{"formula": "SnIn2SrO6", "sg": "#146", "xc": "DFT (PBEsol)", "static dielectric constant": 12.7}
{"formula": "h-BN", "sg": "P63/mmc", "case": "-0.75% uniaxial strain along [1-100]", "experimental value": "unstrained BN (hexagonal, P63/mmc): band gap = 6.4 eV (approximate)", "xc": "HSE06 hybrid DFT", "computed band gap [eV]": 5.52}
{"formula": "N2S3O2", "sg": "#15", "case": "at 2 GPa", "xc": "HSE06+D3(BJ)", "computed band gap [eV]": 2.14}
{"formula": "AgZnAsO4", "sg": "#63", "xc": "r²SCAN+D3(BJ)", "remark": "without LO-TO splitting", "highest zone-center phonon [cm⁻¹]": 865}
{"formula": "MoO2", "sg": "#225", "experimental value": "MoO2 (P21/c): density = 6470 kg/m³ (298 K)", "xc": "r2SCAN meta-GGA", "lattice constant a [Å]": 4.924, "density [g/cm³]": 7.119, "mean distance to the nearest neighbour [Å]": 2.132, "mean distance from Mo to its 8 nearest neighbours [Å]": 2.132}
{"formula": "CuLaO2", "sg": "#194", "case": "+0.5% biaxial strain in the (0001) plane", "xc": "PBEsol+D3(BJ)", "computed band gap [eV]": 2.38}
{"formula": "chalcopyrite ZnSiN2", "case": "at 15 GPa", "xc": "GLLB-SC", "computed band gap [eV]": 5.68}
{"formula": "Na2AuCoO4", "sg": "Cm", "case": "+1.5% biaxial strain in the (100) plane, other dimensions held", "xc": "r²SCAN+rVV10", "magnetic moment [μB per atom]": 0.00}
{"formula": "Pt2VS6", "sg": "#12", "xc": "DFT-LDA", "magnetic moment [μB per atom]": 0.11}
{"formula": "Ag2EuSi2", "sg": "#139", "experimental value": "volume = 19.48 Å³/atom (diffraction)", "xc": "optPBE-vdW", "volume [Å³ per atom]": 19.9}
{"formula": "AuFeF6", "sg": "#148", "case": "+1.6% biaxial strain in the (10-10) plane", "xc": "LDA+U", "magnetic moment [μB per atom]": 0.38}
{"formula": "cassiterite (SnO2)", "case": "-3% biaxial strain in the (110) plane", "experimental value": "unstrained SnO2 (P42/mnm): volume = 11.92 Å³/atom (diffraction)", "xc": "DFT (PBEsol)", "volume [Å³ per atom]": 11.6}
{"formula": "IrKS2", "sg": "#160", "case": "+3% uniaxial strain along [0001], other dimensions held", "xc": "MS0", "energy relative to the unstrained cell [meV/atom]": 5.328, "uniaxial stress, positive in tension [GPa]": 2.923}
{"formula": "PtRh2V", "sg": "#123", "xc": "r2SCAN meta-GGA", "volume [Å³ per atom]": 13.8}
{"formula": "HfNb3S6", "sg": "R-3", "xc": "MACE-MPA-0 (machine-learned potential)", "volume [Å³ per atom]": 21.5}
{"formula": "HfS2", "sg": "#61", "experimental value": "HfS2 (P-3m1): density = 6.03 g/cm³", "xc": "r2SCAN meta-GGA", "density [g/cm³]": 6.831, "mean distance to the nearest neighbour [Å]": 2.531, "lattice constant a [Å]": 6.158, "lattice constant b [Å]": 11.99, "lattice constant c [Å]": 6.391, "mean distance from the S site to its first shell of neighbours [Å]": 2.612}
{"formula": "TiW3N4", "sg": "#6", "xc": "r2SCAN meta-GGA", "density of states within about 0.2 eV of the Fermi level [states/eV per atom]": 0.165}
{"formula": "VAlO4", "sg": "#12", "xc": "DFT (PBEsol)", "formation energy [eV per atom]": -2.66}
{"formula": "NiFe7", "sg": "#166", "xc": "DFT (PBEsol)", "transverse speed of sound in a polycrystal [km/s]": 3.272, "elastic Debye temperature [K]": 488.3}
{"formula": "In2AlP2As", "sg": "Cm", "case": "at 2 GPa", "xc": "SevenNet-0+D3(BJ) (machine-learned potential)", "remark": "without LO-TO splitting", "highest zone-center phonon [cm⁻¹]": 404}
{"formula": "LuSbO4", "sg": "P2/c", "xc": "PET-OMAD-S (machine-learned potential)", "bulk modulus [GPa]": 108}
{"formula": "Y2O2BrI", "sg": "P4mm", "case": "+4.5% shear strain between [110] and [001]", "xc": "HSE06+D3", "mean distance to the nearest neighbour [Å]": 2.556, "shortest distance from O to its first shell of neighbours [Å]": 2.221, "longest distance from O to its first shell of neighbours [Å]": 2.224}
{"formula": "MgZnS2", "sg": "P3m1", "xc": "B3LYP", "computed band gap [eV]": 3.94}
{"formula": "chalcopyrite CuGaS2", "sg": "I-42d", "case": "-2% uniaxial strain along [110]", "experimental value": "unstrained CuGaS2 (I-42d): band gap = 2.43 eV", "xc": "DFT (PBEsol)", "computed band gap [eV]": 0.85}
{"formula": "CeLi2CsCl6", "sg": "#148", "xc": "PBE0", "largest spin moment on one atom [μB]": 0.980}
{"formula": "BaS", "sg": "#194", "experimental value": "BaS (rock salt, Fm-3m): band gap = 3.8 eV (indirect)", "xc": "HSE06 hybrid DFT", "computed band gap [eV]": 2.88}
{"formula": "Zr2B", "sg": "#166", "xc": "vdW-DF3-opt2", "formation energy [eV per atom]": -0.49}
{"formula": "TiS2", "sg": "#186", "xc": "HSE12", "computed smallest direct gap [eV]": 1.419}
{"formula": "CuSrSi", "sg": "#187", "xc": "r²SCAN+D3(BJ)", "volume [Å³ per atom]": 22.2}
{"formula": "AgAuSn8", "sg": "C222", "case": "-1% biaxial strain in the (100) plane", "xc": "r2SCAN meta-GGA", "volume [Å³ per atom]": 25.4}
{"formula": "Al3PtLa2", "sg": "#166", "xc": "optB88-vdW", "density of states within about 0.2 eV of the Fermi level [states/eV per atom]": 0.544}
{"formula": "ZnPdSr2", "sg": "#160", "xc": "HSE06 hybrid DFT", "computed band gap [eV]": 0.00}